Calculated properties

With HSE06, we obtain for Cr2PdTe6 in P-31m (8 GPa) a total magnetic moment per atom of 0.58 μB/atom. With r2SCAN+rVV10, we obtain for Ge4S3Se in Pmm2 an electron effective mass of 0.27 m_e. With N12, we obtain for CaTiIrAl in F-43m (remark: doubtful) an electron effective mass of 1.17 m_e. Calculations on BePb2SnTe4 in P2/m with MACE-MPA-0 (machine-learned potential) yield a min. optical phonon freq. at Γ (imag. as negative) of -268.0 cm-1. Calculations on AgAl4Co3 in P3m1 with rVV10 yield a min. optical phonon freq. at Γ (imag. as negative) of 42.07 cm-1. Calculations on C24H16 in P2_1 (8 GPa) with CHGNet 0.3.0+D3(BJ) (machine-learned potential) (remark: doubtful: it relaxed to a cell whose proportions differ from the given one's by over 8%) yield an atomic volume of 6.9 Å³/atom. As measured, C24H16 (P21) at ambient pressure has a volume of 9.31 Å³/atom (293 K, diffraction). With optB88-vdW+U, we obtain for C14H22CuN4 in P-1 (0.5 GPa) a total magnetic moment per atom of 0.02 μB/atom. With HISS, we obtain for C2H4N2NiSe4 in P2_1/c a computed bandgap of 3.13 eV. With MS-B86bl, we obtain for α-PbO2-type germanium dioxide (under biaxial strain of -1% in the (010) plane) an E_strain of 3.836 meV per atom and an avg. in-plane stress (+ = tension) of -4.766 GPa. With r²SCAN, we obtain for RuCo2NiRhAl5 in Amm2 a spin polarization around the Fermi energy of 28.96 % and a largest atomic spin magnetic moment of 0.468 Bohr magnetons. With PBEsol, we obtain for CsS2Sc in P6_3/mmc (2 GPa) an atomic volume of 23.9 Å³/atom. Calculations on C10H6S2 in P-1 (at 1.5 GPa) with r2SCAN+D3(BJ) yield an electron effective mass of 1.27 m_e. With r²SCAN, we obtain for gallium vanadate in Pnc2 (remark: doubtful) a hole effective mass (harmonic mean over directions) of 2.444 m_e. Calculations on C2N5Ti6Zr in Cm with r²SCAN yield an atomic volume of 10.1 Å³/atom. With r²SCAN, we obtain for BiK2Mg2Sb in P4mm a formation energy from the elements of -0.68 eV atom⁻¹. Calculations on F6HgSn in R-3 (at the lattice parameters of HgVF6) with LDA yield a computed bandgap of 2.61 eV. With PBEsol, we obtain for InGaSe2 in P4/mmm a density of states within about 0.2 eV of the Fermi energy of 0.395 states/eV per atom, a mean Fermi speed of 8.118 10⁵ m/s, a G_H of 20.49 GPa, a modulus of elasticity (Hill average) of 55.29 GPa, a C11 of 81.87 GPa and a C12 of 44.12 GPa. With B1WC, we obtain for Pb4SSe2Te in P2/m (1.5 GPa) a computed bandgap of 0.67 eV. With r²SCAN, we obtain for Ga4Ir3Ni in Im-3m a formation energy from the elements of -0.40 eV atom⁻¹. Calculations on platinum triiodide in P321 with PBEsol yield a density of states within about 0.4 eV of the Fermi energy of 0.750 states/eV per atom. With PET-MAD-S 1.6+D3(BJ) (machine-learned potential), we obtain for Ga7AlTe2Se6 in P3m1 (-2% uniaxial strain along [1-100]) an E_strain of 2.725 meV per atom and a tension-positive uniaxial stress of -1.717 GPa. With r²SCAN, we obtain for Al5Ir6Li in Cmmm (uniaxial [001] strain of +1%) a maximum distance from Li to its first-shell neighbors of 2.591 angstrom and an average strain perpendicular to the loading direction of -0.250 %. With r2SCAN-L, we obtain for Ag2SrTe2 in I4/mmm a hole effective mass (harmonic mean over directions) of 0.477 m_e and a ΔE (vs. P-3m1 phase) of 67.03 meV per atom. With r²SCAN, we obtain for As3BIn4Sb2 in Cm (under biaxial strain of +1% in the (001) plane) an atomic volume of 27.7 Å³/atom. With SevenNet-0 (machine-learned potential), we obtain for CoNiRu in P3m1 an atomic volume of 12.2 Å³/atom. Calculations on UCoSb in F-43m with r²SCAN (remark: doubtful) yield a total magnetic moment per atom of 0.67 μB/atom. With HSE06, we obtain for Cl4Cu4I2KRb in Pm an electron effective mass of 0.37 m_e. Calculations on Ti6CuGa2 in P-62m (on the lattice of Sc6CuGa2) with PBEsol yield a density of states within about 0.2 eV of the Fermi energy of 1.444 states/eV per atom. Calculations on Ag3AlCoTi3 in C222 with r²SCAN (remark: doubtful: it includes the strain energy of another functional's geometry) yield a formation energy from the elements of 0.06 eV atom⁻¹. With r2SCAN+rVV10, we obtain for titanite-type CaGe2O5 in C2/c (under biaxial strain of -1.2% in the (100) plane) a computed bandgap of 3.61 eV. With PET-OMat-S (machine-learned potential), we obtain for FeLaO6PbSn in Pc (remark: not the ground state; without LO-TO splitting) a highest-frequency Γ mode without LO–TO splitting of 634 cm-1. With TM, we obtain for Ta4Se3S5 in Cm (Cm order with 50% unlike pairs) (remark: doubtful: it includes the strain energy of another functional's geometry) a configurational energy relative to the ordered Cm structure containing 58% unlike pairs of 1.206 meV per atom.